DFT results

| Compound | Space group | System | Method | Remark | Calculated band gap [eV] | expt. |
|---|---|---|---|---|---|---|
| Ni3Cu3Si2 | Pmm2 | - | DFT (PBEsol) | - | 0.0 | - |
| SnPI | Cm | +3.38% shear, axes [010] and [001] | HSE06@PBE | doubtful: the k-points may have missed a band edge, or a crossing of bands | 1.0 | - |
| GeZnSSe | P-6m2 | - | rev-vdW-DF2 | - | 0.5 | - |
| CoPt2NiV4 | Pm | - | DFT (PBE) | - | 0.0 | - |
| In2B2P3As | Pmm2 | - | WC | - | 0.0 | - |
| Li7Sn2 | Cmmm | +1.5% uniaxial strain along [010], other dimensions held | rev-vdW-DF2 | - | 0.0 | - |
| RbLaS2 | R-3m | -1% (0001) biaxial strain | DFT (PBE) | - | 2.6 | RbLaS2 (R-3m): optical gap 3.84 eV (at room temperature, from photoluminescence excitation spectra, on an Eu-doped single crystal) |
| Ti2Ga | P63/mmc | - | DFT (LDA) | - | 0.0 | - |
| PbSiCSn | R3m | on the lattice of GeSiCSn | rev-vdW-DF2 | - | 0.0 | - |
| CaCd2As2 | P-3m1 | - | DFT (LDA) | - | 0.2 | - |
| FeZnO2 | P4mm | - | rVV10 | - | 0.0 | - |
| In2Au3Sn2 | C2/m | - | DFT (PBE) | - | 0.0 | - |
| TaMoNbWN4 | Pmm2 | +1.5% shear, axes [100] and [010] | DFT (PBE) | - | 0.0 | - |
| L12-ordered NiPt3 | - | - | DFT (LDA) | - | 0.0 | - |
| CuGaI4 | I-4 | +2.25% (001) biaxial strain | DFT (PBEsol) | - | 1.7 | - |
| θ-Al2O3 | C2/m | at 5 GPa | mBJ | - | 6.6 | Al2O3 (θ, C2/m) at ambient pressure: band gap 7.4 eV |
| Ta3VSe10 | Pm | - | DFT (r2SCAN) | - | 0.0 | - |
| GeSi3 | Pmma | - | DFT (PBE) | - | 0.5 | - |
| WPtS3Te | P3m1 | - | DFT (LDA) | - | 0.0 | - |
| InSe | Pnnm | constrained to the InS lattice | mBJ | - | 0.6 | unstrained InSe (rhombohedral, R3m): band gap 1.32 eV (indirect) |
| LiLaTe2O8 | I-4 | - | HSE06@PBE | - | 3.9 | - |
| SiGe | R3m | +1% (0001) biaxial strain | DFT (PBE) | - | 0.2 | Si0.5Ge0.5 (alloy, amorphous): optical gap 1.43 eV (film, hydrogenated a-Si,Ge:H, about 50 at.% Ge, magnetron sputtered, Tauc plot) |
| Li2TaNbO6 | C2 | +1.5% (001) biaxial strain | HSE06@PBE | - | 5.7 | - |
| TaNBr | Cmmm | at 6 GPa | DFT (PBE) | - | 0.0 | - |